Calculated properties

According to r2SCAN, ThCr2Si2-type BaRu2As2 (I4/mmm, #139) has a density of 7.56 g/cm³, an energy above competing phases of -157 meV/atom, a cohesive energy of 4.89 eV/atom and a states at Fermi level of 0.34 per eV per atom.

At the r2SCAN level, GeSi2N4 (P21/m) shows a volume of 11 Å³ per atom.

At the r²SCAN+rVV10 level, orthorhombic germanium monosulfide (Pnma, #62) shows a formation energy of -0.3 eV per atom. Experimentally, it has a formation enthalpy of -69 kJ/mol, or -0.358 eV/atom (298 K).

At the r²SCAN+rVV10 level, K2Sr14Ge3Te9 (R3, #146) shows a density of 4.61 g/cm³, an energy above competing phases of 43 meV/atom and a cohesive energy of 3.75 eV/atom.

At the r²SCAN+rVV10 level, LaNd3Ag4Cl16 (P-4) (remark: 4f moments left out) shows a net magnetic moment of 0.0 μB per atom.

At the r²SCAN+rVV10 level, BaSi(PO4)N (P3221, #154) shows a formation energy of -2.6 eV per atom.

At the r²SCAN+U, scaled to measurement level, ZnInO(PO4) (Pnnm) shows an energy of Mn²⁺'s emission from r2SCAN+U of 1.85 eV.

According to r2SCAN, Ni5Pt4 (I4/mmm) has a largest atomic moment of 1.01 μB, a magnetisation of 0.59 T, a size of the spin polarisation at Fermi level of 75 % and a lead of parallel spins over the best other order of 14 meV per magnetic atom.

At the PBEsol ΔSCF, scaled to measurement level, calcium silicon nitride (P212121, #19) shows an energy of Ce³⁺'s lowest 4f-5d absorption of 2.75 eV and an energy of Ce³⁺'s 5d-4f emission of 2.50 eV.

According to PBEsol, sodalite-type tetracalcium trialuminate has a net magnetic moment of 0.0 μB per atom.

At the r2SCAN level, CoBeB (Pnma, #62) shows a formation energy of -0.2 eV per atom.

According to r²SCAN+U, Sr4MnTiO8 (Cmmm, #65) has a largest atomic moment of 2.56 μB, a magnetisation of 0.00 T and a lead of parallel spins over the best other order of -9 meV per magnetic atom.

At the LDA level, La4Os (I41/amd, #141) shows a formation energy of -0.1 eV per atom.

According to r²SCAN+rVV10, TlYCl6 (P21/c) has a shear modulus of 15 GPa and a Young's modulus of 38 GPa.

At the RPBE level, the (103) surface of Ni3Pt2Ga10 (I4/mmm, #139) shows an adsorption energy of C by RPBE of 3.46 eV, an adsorption energy of CH3 by RPBE of 0.42 eV and an adsorption energy of C less that of CH3 by RPBE of 3.04 eV.

At the a learned potential (on structures that it relaxed and DFT didn't) level, CsNiO2 (I-42d) (ion: O, by: vacancy, directions: 3) shows a migration barrier for O by vacancies in all three directions, by a learned potential of 0.53 eV.

According to r2SCAN, CuBe3AlO5 (P63mc, #186) has a bulk modulus of 209 GPa.

According to HSE06, as a correction to r²SCAN+rVV10, the (010) surface of thenardite (sodium sulfate) (Fddd, #70) has an ionisation energy by HSE06 of 8.29 eV and an electron affinity by HSE06 of 1.03 eV.

At the r2SCAN level, zinc germanate (P4122, #91) shows a density of 6.11 g/cm³, an energy above competing phases of -29 meV/atom and a cohesive energy of 4.35 eV/atom. In the lab, Zn2GeO4 (hexagonal, R-3) shows a density of 4.82 g/cm³.

According to r²SCAN+rVV10, SnICl (Pca21, #29) has a formation energy of -0.9 eV per atom.

According to r²SCAN+rVV10, strontium orthoborate (R-3c, #167) has a density of 4.33 g/cm³, an energy above competing phases of -87 meV/atom and a cohesive energy of 6.38 eV/atom.

At the r2SCAN level, Cu2Zn7Se8 (Imm2, #44) shows a net magnetic moment of 0.0 μB per atom.

At the r²SCAN+rVV10 level, the (101) surface of germanium difluoride (P212121, #19) shows a surface energy of 0.2 J/m².

At the r2SCAN level, LiTa(BO3)2 (R-3, #148) shows a shear modulus of 45 GPa and a Young's modulus of 110 GPa.